Computed values

Within hybrid DFT (HSE06), SrMnCdP [P4/nmm] is found to have a calculated band gap of 0.00 eV.

TlGaSSe [P6$_3$mc] (uniaxial [11$\bar{2}$0] strain of +2.4%) was studied in SCAN0, where its calculated band gap equals 1.56 eV.

Within DFT (PBEsol), rhombohedral Cr$_2$Se$_3$ (-1% isotropic strain within the (0001) plane) is found to have a calculated band gap of 0.00 eV.

Within HSE06+D3(BJ), Pt$_5$S$_3$Se$_6$Te [P3m1] (+1.5% isotropic strain within the (0001) plane) is found to have a calculated band gap of 0.00 eV.

Within SG4, Mg$_3$In$_2$Ge$_3$ [Immm] (in the unit cell of Mg$_3$In$_2$Sn$_3$) is found to have a calculated band gap of 0.00 eV.

Within HISS, MoPt$_2$Se$_5$Te [P3m1] is found to have a calculated band gap of 0.00 eV.

Y$_3$Co$_3$Sn [Cmcm] was studied in PBEsol+DMFT, where its calculated band gap equals 0.00 eV.

Within DFT-LDA, YPt$_2$Sn [P6$_3$/mmc] (uniaxial [1$\bar{1}$00] strain of +3%) is found to have a calculated band gap of 0.00 eV.

MgHgS$_2$ [P3m1] was studied in hybrid DFT (HSE06), where its calculated band gap equals 1.75 eV.

HfSe$_2$ [R$\bar{3}$m] was studied in r2SCAN+D3(BJ), where its calculated band gap equals 0.71 eV. When HfSe2 (1T) is measured, the band gap is 1.1 eV (indirect).

ZrNbPd$_{12}$Sb$_2$ [I4/mmm] (uniaxial [100] strain of +1.6%) was studied in hybrid DFT (HSE06), where its calculated band gap equals 0.00 eV.

Within evGW0@r2SCAN, Ba$_2$ZnO$_3$ [Immm] is found to have a calculated band gap of 2.14 eV.

LaRh$_2$Ga$_2$ [P4/nmm] was studied in hybrid DFT (HSE06), where its calculated band gap equals 0.00 eV.

CaK$_2$Se$_2$ [P$\bar{3}$m1] (under biaxial strain of +1.6% in the (10$\bar{1}$0) plane, other dimensions fixed) was studied in RS-DDH, where its calculated band gap equals 3.33 eV.

N [R$\bar{3}$c] (P = 0.5 GPa) was studied in evGW0@r2SCAN (remark: doubtful: the pseudopotential, basis or grid may have caused an error), where its calculated band gap equals 13.95 eV. Experimentally, N2 (Pa-3) has an optical gap of 8.5 eV (film, 6 K, VUV absorption).

orthorhombic BaSi$_2$ [Pnma] (P = 8 GPa) was studied in hybrid DFT (HSE06), where its calculated band gap equals 0.99 eV. Measurements on BaSi2 (Pnma) at ambient pressure find a band gap of 1.24 eV (diffuse reflectance).

Ge$_2$N$_2$O [Cmc2$_1$] (uniaxial [010] strain of -2%) was studied in DFT-LDA, where its calculated band gap equals 3.29 eV.

Ge$_3$Si$_3$N$_8$ [C2] (in the unit cell of Sn$_3$Si$_3$N$_8$) was studied in GW (G₀W₀@r2SCAN), where its calculated band gap equals 2.87 eV.

Within hybrid DFT (HSE06), NiAuPd3Ga [P-6m2] is found to have a calculated band gap of 0.00 eV.

MgZn6Se5Te2 [R3m] (-1.6% biaxial strain in the (0001) plane) was studied in hybrid DFT (HSE06), where its calculated band gap equals 1.19 eV.

Within hybrid DFT (HSE06), BaGe3O4 [P-62c] (+2.4% biaxial strain in the (10-10) plane, other dimensions held) is found to have a calculated band gap of 3.20 eV.

LaZn$_3$Al [I4mm] ([110] axis strained by +1.6%, remaining dimensions unchanged) was studied in hybrid DFT (HSE06), where its calculated band gap equals 0.00 eV.

RbCuMnTe$_2$ [I$\bar{4}$m2] (uniaxial [001] strain of +2.4%) was studied in HSE12s, where its calculated band gap equals 2.00 eV.

Nb2MoAl [P42/mmc] was studied in MS1, where its calculated band gap equals 0.00 eV.